DFT results

Experiment gives Cu3BiS3 (P212121) a formation enthalpy of -209.9 kJ/mol (298 K, EMF). According to revPBE+D3, wittichenite (Cu$_{3}$BiS$_{3}$) (remark: it relaxed far from the starting structure) has a heat of formation of -0.21 eV/atom.
As measured, NiGd (Cmcm) has a = 3.778, b = 10.365, c = 4.221 Å (diffraction, on the paper's own axes). According to HSEsol, NiGd (space group Cmcm) has a lattice parameter a of 3.657 Å, a unit-cell parameter b of 9.996 Å and a unit cell dimension c of 4.318 Å.
In the lab, BaBr2 (Pnma) shows a volume of 33.90 Å³/atom (diffraction). According to vdW-DF3-opt2, PbCl2-type barium bromide has a volume of 33.2 Å³ per atom.
Experiment gives BaMoO4 (I41/a) an optical gap of 4.47 eV (scheelite, powder, ball-milled 30 min at 850 rpm, crystallite size 27 nm, UV-Vis absorption). At the HSE06 with spin-orbit coupling level, scheelite-type barium molybdate (space group I4$_{1}$/a) (at the r²SCAN equilibrium geometry) shows a calculated band gap of 5.58 eV.
At the DFT-r2SCAN level, thorium(IV) nitride (Th$_{3}$N$_{4}$) (space group R$\bar{3}$m) shows a cohesive energy of 7.12 eV/atom.
Experimentally, CdTe (F-43m) has a static permittivity of 10.2 (zincblende, 300 K). At the RPBE level, cadmium telluride (CdTe) shows a static dielectric constant of 13.0.
As measured, CuGaS2 (I-42d) has a static permittivity of 7.6. According to RPBE, chalcopyrite copper gallium sulfide has a static dielectric constant of 11.8.
At the B3LYP level, rock-salt TiN (space group Fm-3m) shows a magnetization M of 0.00 μ_B/atom.
Experiment gives MnS (Fm-3m) a volume of 17.82 Å³/atom (diffraction). At the DFT-HSE06 level, α-manganese sulfide (space group Fm$\bar{3}$m) shows a volume of 17.6 Å³ per atom.
When Pd3Gd (Pm-3m) is measured, the saturation moment per atom is 1.75 μB (cubic AuCu3 type, 1.8 K, isothermal magnetisation). According to vdW-DF2, Pd$_{3}$Gd (space group Pm$\bar{3}$m) has a magnetization M of 1.77 μ_B/atom.
According to r²SCANh, fergusonite lanthanum niobate (space group C2/c) has an optical dielectric constant of 4.22.
At the DFT-HSE06 level, BaDy2CuO5 (space group Pnma) (remark: 4f levels left out) shows a calculated band gap of 3.77 eV.
In experiments on Cu3Ba4Ge20 (Pm-3n), the Debye temperature is 283 K (clathrate, X-ray powder diffraction). According to DFT-PBE, type-I clathrate Cu$_{3}$Ba$_{4}$Ge$_{20}$ has a compressional wave velocity v$_{p}$ of 3.94 km/s, a transverse sound speed c$_{T}$ of 2.08 km/s and a T$_{D}$ of 241 K.
Experiment gives RbBr (Fm-3m) a band gap of 7.2 eV (NaCl structure). At the BLYP level, rocksalt rubidium bromide shows a calculated band gap of 4.03 eV.
Experiment gives Ga3Sc5 (P63/mcm) a formation enthalpy of -475.2 kJ/mol (powder, 298 K, direct synthesis calorimetry). According to r²SCAN+D4, Ga$_{3}$Sc$_{5}$ (space group P6$_{3}$/mcm) has a heat of formation of -0.59 eV/atom.
At the r²SCAN+D3 level, Sc5Si3 (space group P63/mcm) shows a volume of 19.3 Å³ per atom.
When PbF2 (Fm-3m) is measured, a = 5.93 Å (β, fluorite, 298 K). At the rVV10 level, β-lead fluoride shows a lattice parameter a of 5.976 Å.
Measurements on CoF2 (P42/mnm) find a shear modulus of 39.22 GPa (rutile, 298 K, Hill average from single-crystal elastic constants, resonance) and a Poisson's ratio of 0.347 (rutile, 298 K, Hill average from single-crystal elastic constants, ultrasonic pulse). According to DFT-r2SCAN, CoF2 (space group P42/mnm) has an isotropic shear modulus of 36.0 GPa, a polycrystalline Young's modulus E of 98.0 GPa, a ν$_{iso}$ of 0.361, a C$_{11}$ of 128 GPa, a C$_{12}$ of 108 GPa and a C$_{13}$ of 97.2 GPa.
According to LAK, SnTiRh$_{2}$ (space group I4/mmm) has a lattice parameter a of 4.184 Å and a unit cell dimension c of 7.413 Å.
Experiment gives Ca4PrO(BO3)3 (Cm) a volume of 13.05 Å³/atom (296 K, diffraction). According to PBE+D3, praseodymium calcium oxyborate (Ca$_{4}$PrO(BO$_{3}$)$_{3}$) (space group Cm) has a volume of 12.8 Å³ per atom.
According to B3LYP, perovskite potassium cobalt fluoride (space group Pm$\bar{3}$m) (remark: in its own antiferromagnetic order) has a magnetization M of 0.00 μ_B/atom.
Experiment gives Cr7C3 (Pnma) a volume of 9.63 Å³/atom (diffraction). According to DFT (LDA), heptachromium tricarbide (Cr$_{7}$C$_{3}$) (space group Pnma) has a volume of 8.9 Å³ per atom.
At the r²SCAN0 level, manganese metasilicate clinopyroxene (remark: in its own antiferromagnetic order) shows a magnetization M of 0.00 μ_B/atom.
As measured, Mn2B (I4/mcm) has a = 5.149, c = 4.209 Å (tetragonal). At the r²SCAN0 level, tetragonal dimanganese boride shows a lattice parameter a of 5.459 Å and a unit cell dimension c of 4.801 Å.